Calculated properties

HSE06 gives Sn$_2$Cu in Fm-3m (at the lattice parameters of IrSn$_2$) (remark: without LO-TO splitting) a maximum zone-center phonon frequency (no LO-TO splitting) of 143 cm-1.
Experimentally, BaSeO4 (Pnma) has a volume of 15.63 Å³/atom (293 K, diffraction). PBEsol gives barium selenate in I4$_1$/amd a mean atomic volume of 17.5 A^3/atom.
Measurements on CS14 (R-3m) at ambient pressure find a volume of 25.30 Å³/atom (diffraction). HSE06+D3 gives CS$_{14}$ in R-3m (under 4.5 GPa pressure) a mean atomic volume of 21.0 A^3/atom.
MACE-MPA-0 (machine-learned potential) predicts that BeMgPH in P3m1 has an E$_{form}$ of -0.34 eV/atom.
SevenNet-l3i5 (machine-learned potential) predicts that MnBaGe in P4/nmm (remark: doubtful: it relaxed to a cell whose proportions differ from the given one's by over 8%) has a lowest zone-center optical phonon frequency (negative if imaginary) of 50.78 cm-1.
PBEsol predicts that InScN$_2$ in R-3m has a mean atomic volume of 11.8 A^3/atom.
r²SCAN+D3(BJ) gives Zn$_3$CdO$_4$ in Pmm2 a hole effective mass m$_h$* harmonically averaged over directions of 0.383 m0.
PET-MAD-S 1.6+D3(BJ) (machine-learned potential) predicts that Bi$_2$CaSrF$_{10}$ in C2 (remark: doubtful: the cell and its end members may not have kept one structure) has an enthalpy of mixing ΔH$_{mix}$ from the C2/c end members SrBiF$_5$ and CaBiF$_5$ of 2.000 meV/atom.
PBEsol gives AlGa$_5$N$_6$ in Cmmm an electron band mass of 0.23 m0.
PET-OMat-S (machine-learned potential) predicts that NiCo$_3$Pd$_2$Pt$_2$ in C2/m has an isotropic shear modulus μ (Hill approximation) of 88.20 GPa, an E$_{Hill}$ of 222.8 GPa, a frequency of the highest optical mode at Γ in the computed cell of 247.0 cm-1, a VRH Poisson's ratio of 0.263, an isotropic aggregate V$_P$ of 4.579 km s⁻¹ and a polycrystalline transverse sound velocity of 2.597 km s⁻¹.
Experimentally, MgO (Fm-3m) has a band gap of 8.0 eV (probably optical gap). HSE06 predicts that rocksalt magnesium monoxide has a theoretical E$_g$ (direct) of 6.594 eV.
r2SCAN gives Au2In2BiSb in P-4m2 (+1% biaxial strain in the (001) plane) an a-axis lattice constant of 4.827 Å, a lattice constant c of 6.688 Å, a ρ of 10.17 g/cc, a mean distance to the closest neighbouring atom of 2.910 Å, a d$_{min}$(Sb–first shell) of 3.025 Å and a longest Sb bond length in the first coordination shell of 3.413 Å.
r2SCAN predicts that NbCuAuAgTe$_4$ in P222 has a ρ of 6.724 g/cc, a mean distance to the closest neighbouring atom of 2.632 Å, an a-axis lattice constant of 6.053 Å, a cell length b of 6.195 Å, a lattice constant c of 6.399 Å and a mean distance between the niobium site and the 10 closest atoms of 2.941 Å.
HSE06 predicts that AuCsSe$_3$ in C2/c has a theoretical E$_g$ (direct) of 1.819 eV.
LDA predicts that InRh$_2$Ti in Fm-3m (at the lattice parameters of MgRh$_2$In) has a lowest zone-center optical phonon frequency (negative if imaginary) of 143.9 cm-1.
PBEsol predicts that CuRhZrSc in F-43m has a lowest zone-center optical phonon frequency (negative if imaginary) of 88.10 cm-1.
optPBE-vdW predicts that GaSbSSe$_2$ in P3m1 (remark: doubtful: the gap is so narrow that the bands may be crossed or inverted) has a theoretical bandgap energy of 0.13 eV.
MS-PBEl predicts that B2 GaRh in Pm-3m has a density of states N(E) averaged over approximately E$_F$ ± 0.2 eV of 0.374 states/eV per atom and a ⟨v$_F$⟩ of 4.876 10⁵ m/s.
PET-OMat-S (machine-learned potential) gives ZrTiPt in I4mm an isotropic shear modulus μ (Hill approximation) of 50.47 GPa, an E$_{Hill}$ of 135.5 GPa, a c$_{11}$ of 202.8 GPa, a c$_{12}$ of 124.2 GPa, a c$_{13}$ of 121.5 GPa and a c$_{33}$ of 161.8 GPa.
PET-OMat-S (machine-learned potential) predicts that Pb$_2$ZnCdAs$_4$ in I-4 has a lowest zone-center optical phonon frequency (negative if imaginary) of 41.76 cm-1.
PBEsol predicts that Co3NiSi8 in Pm-3m (+4.5% biaxial strain in the (110) plane, other dimensions held) has a density of states N(E) averaged over approximately E$_F$ ± 0.4 eV of 0.344 states/eV per atom, a strain energy per atom of 62.13 meV/atom and a direction-averaged in-plane stress σ$_{ip}$ (positive for tension) of 15.37 GPa.
rSCAN gives VNb$_4$CN$_4$ in P-6m2 a density of states N(E) averaged over approximately E$_F$ ± 0.2 eV of 0.309 states/eV per atom.
OFR2 predicts that Pt3PdSi2 in C222 has a mean atomic volume of 15.3 A^3/atom.
LDA gives PdSn2 in Fm-3m a B$_0$ of 102 GPa.
r²SCAN+D3(BJ) gives zincblende magnesium selenide (+1.5% biaxial strain parallel to (001)) (remark: without LO-TO splitting) a maximum zone-center phonon frequency (no LO-TO splitting) of 278 cm-1.
HSE06 predicts that ilmenite-type zinc metasilicate (-1.5% [1-100] uniaxial strain) (remark: without LO-TO splitting) has a maximum zone-center phonon frequency (no LO-TO splitting) of 814 cm-1.
OFR2 predicts that CoTiSi in P-62m (+2.4% [11-20] uniaxial strain) has a mean atomic volume of 12.7 A^3/atom.
PET-OMat-S (machine-learned potential) gives AuNb$_2$ in I4/mcm an isotropic shear modulus μ (Hill approximation) of 45.68 GPa, an E$_{Hill}$ of 126.0 GPa, a c$_{11}$ of 242.3 GPa, a c$_{12}$ of 133.5 GPa, a c$_{13}$ of 137.0 GPa and a c$_{33}$ of 256.1 GPa.
Measurements on HfSe2 (P-3m1) find a smallest direct gap of 2.02 eV (1T, reflectivity). r²SCANh predicts that 1T-HfSe2 in P-3m1 has a theoretical E$_g$ (direct) of 2.317 eV.
r2SCAN gives HgNa$_2$SiS$_4$ in I-42m a mean atomic volume of 24.3 A^3/atom.
SevenNet-l3i5 (machine-learned potential) gives Os$_2$SrO$_6$ in P-31m (+1% biaxial strain parallel to (0001)) a mean atomic volume of 14.5 A^3/atom.
PBEsol predicts that HgScRbBr$_6$ in P312 (remark: without LO-TO splitting) has a maximum zone-center phonon frequency (no LO-TO splitting) of 244 cm-1.